{"compound": "Pb2Mg2SeTe3", "space_group": "P-4m2", "method": "MS1", "atomic volume [Å³ per atom]": 37.7}
{"compound": "BaSrSnO4", "space_group": "Cmc2_1", "method": "r2SCAN meta-GGA", "atomic volume [Å³ per atom]": 15.7}
{"compound": "thiourea (CH4N2S)", "space_group": "Pnma", "experiment": "volume = 11.27 Å³/atom (diffraction)", "method": "HSE06+D3", "atomic volume [Å³ per atom]": 10.8}
{"compound": "InGa3Al4As8", "space_group": "R3m", "method": "r2SCAN meta-GGA", "atomic volume [Å³ per atom]": 23.5}
{"compound": "B2 NiMn", "space_group": "Pm-3m", "system": "uniaxially strained by -1% along [001]", "experiment": "unstrained NiMn (Pm-3m): volume = 13.23 Å³/atom (diffraction)", "method": "HSE06 hybrid DFT", "atomic volume [Å³ per atom]": 12.9}
{"compound": "B4Al3Sb4As3", "space_group": "Imm2", "method": "r2SCAN meta-GGA", "atomic volume [Å³ per atom]": 20.3}
{"compound": "Y2CuAgSe4", "space_group": "C2/m", "system": "C2/m-ordered, unlike-pair fraction 100%", "method": "MACE-MPA-0 (machine-learned potential)", "atomic volume [Å³ per atom]": 25.2}
{"compound": "Co9AgCu2", "space_group": "P-1", "system": "-1% equibiaxial strain in (001)", "method": "MACE-MPA-0 (machine-learned potential)", "atomic volume [Å³ per atom]": 11.6}
{"compound": "ScB4N5", "space_group": "I-4", "method": "MS-PBEl", "atomic volume [Å³ per atom]": 7.3}
{"compound": "PdPt3Si4", "space_group": "Cc", "method": "PET-OMat-S (machine-learned potential)", "atomic volume [Å³ per atom]": 15.3}
{"compound": "Sc2Cu2Ga", "space_group": "P4/mbm", "system": "uniaxially strained by -1.2% along [110]", "method": "r2SCAN meta-GGA", "atomic volume [Å³ per atom]": 16.8}
{"compound": "RuFeCoGa", "space_group": "P4_2/mmc", "method": "r2SCAN meta-GGA", "atomic volume [Å³ per atom]": 12.5}
{"compound": "Nb3B4", "space_group": "Immm", "system": "+1.6% biaxial strain in the (010) plane", "experiment": "unstrained Nb3B4 (Immm): volume = 10.97 Å³/atom (diffraction)", "method": "PET-MAD-S 1.6 (machine-learned potential)", "atomic volume [Å³ per atom]": 10.8}
{"compound": "LaYFe2CSi2", "space_group": "Cm", "system": "uniaxially strained by -2.4% along [010]", "method": "DFT (PBEsol)", "atomic volume [Å³ per atom]": 15.9}
{"compound": "CaPdO3", "space_group": "P6_3/mmc", "system": "4 GPa", "method": "r2SCAN meta-GGA", "atomic volume [Å³ per atom]": 12.2}
{"compound": "Pb7SSe5Te", "space_group": "R3m", "system": "uniaxially strained by -1.5% along [0001]", "method": "DFT (PBEsol)", "atomic volume [Å³ per atom]": 28.5}
{"compound": "TiZr3S4Se4", "space_group": "P3m1", "system": "uniaxially strained by +0.5% along [1-100]", "method": "HSE06+D3", "atomic volume [Å³ per atom]": 23.7}
{"compound": "Co3Au3In2", "space_group": "Pm", "method": "DFT (PBEsol)", "atomic volume [Å³ per atom]": 15.3}
{"compound": "Sn2TiGe3Se12", "space_group": "P1", "method": "DFT (PBEsol)", "atomic volume [Å³ per atom]": 27.7}
{"compound": "Sr2UZnO6", "space_group": "Fm-3m", "method": "HSE06 hybrid DFT", "atomic volume [Å³ per atom]": 14.0}
{"compound": "hexagonal SrNiO3", "space_group": "P6_3/mmc", "system": "+2.4% equibiaxial strain in (11-20)", "method": "r2SCAN meta-GGA", "atomic volume [Å³ per atom]": 12.3}
{"compound": "CsKGe2P2", "space_group": "P3m1", "method": "PET-OMat-S (machine-learned potential)", "atomic volume [Å³ per atom]": 27.8}
{"compound": "Na2CdGeO4", "space_group": "I-4", "method": "DFT (PBEsol)", "atomic volume [Å³ per atom]": 14.6}
{"compound": "NaAlW2O8", "space_group": "P-3m1", "method": "HSE06 hybrid DFT", "atomic volume [Å³ per atom]": 14.3}